Computed values

Zn6TeS2Se3 (space group C2) by DFT (PBEsol) -> volume per atom 22.1 A^3/atom
double perovskite Ba2MgWO6 by PET-MAD-S 1.6 (machine-learned potential) -> volume per atom 13.3 A^3/atom [lab value: volume 13.32 Å³/atom (diffraction)]
orthorhombic Pb4Hf2ZrSnO12 (space group Amm2) by SevenNet-0 (machine-learned potential) -> volume per atom 14.6 A^3/atom
monoclinic MgCdTe2 (space group Cm) by DFT (PBEsol) -> volume per atom 33.8 A^3/atom
monoclinic Ru2Rh (space group C2/m) by DFT (r2SCAN) -> volume per atom 13.6 A^3/atom
orthorhombic Lu3Pt3InSn2 (space group Amm2) by PET-OMAD-S (machine-learned potential) -> volume per atom 20.4 A^3/atom
wurtzite CdTe (space group P63mc) by DFT (PBEsol) -> volume per atom 34.4 A^3/atom [lab value: CdTe (F-43m): volume 34.01 Å³/atom (diffraction)]
Rb2KAsCl5F (space group I4mm) by DFT (r2SCAN) -> volume per atom 29.3 A^3/atom
monoclinic Rh3Te4 (space group C2/m) by CHGNet 0.3.0 (machine-learned potential) -> volume per atom 22.6 A^3/atom
Ti4MoWNi2Si8 (space group Cm) by DFT (PBE) -> volume per atom 14.4 A^3/atom
cubic Sr4H7F (space group P-43m) by PET-MAD-S 1.6 (machine-learned potential) -> volume per atom 16.4 A^3/atom
trigonal In3As2Sb (space group P3m1) by DFT (PBEsol) -> volume per atom 30.4 A^3/atom
triclinic GeCO4 (space group P1) by MACE-MPA-0 (machine-learned potential) -> volume per atom 13.2 A^3/atom
monoclinic Cs3KSe6 (space group Cm) by DFT (PBE) -> volume per atom 38.9 A^3/atom
cubic Li2PdGa (space group F-43m) by DFT (PBE) -> volume per atom 14.4 A^3/atom
LiCuTi4S8 (space group F-43m) by DFT (r2SCAN) -> volume per atom 18.1 A^3/atom
orthorhombic W3Fe3Ge2 (space group Pmmm) by SevenNet-0 (machine-learned potential) (remark: doubtful: it relaxed to a cell whose proportions differ from the given one's by over 8%) -> volume per atom 13.7 A^3/atom
orthorhombic SrPb (space group Cmcm) by DFT (PBEsol) -> volume per atom 35.4 A^3/atom [lab value: volume 35.66 Å³/atom (diffraction)]
CoNiSi2 (space group P21) by DFT (PBE) -> volume per atom 11.1 A^3/atom
hexagonal HfSiO4 (space group P63mc) by DFT (PBEsol) -> volume per atom 23.4 A^3/atom [lab value: HfSiO4 (I41/amd): volume 10.73 Å³/atom (diffraction)]
orthorhombic SnPb2Se2Te (space group Immm) by DFT (PBEsol) -> volume per atom 29.1 A^3/atom
rock-salt RbBr (space group Fm-3m) by DFT-LDA -> volume per atom 37.1 A^3/atom [lab value: volume 40.65 Å³/atom (diffraction)]
B20 NiSi (space group P213) by DFT-LDA -> volume per atom 10.8 A^3/atom [lab value: NiSi (Pnma): volume 12.10 Å³/atom (diffraction)]
cubic InSb7 (space group Im-3m) by DFT (PBE) -> volume per atom 27.3 A^3/atom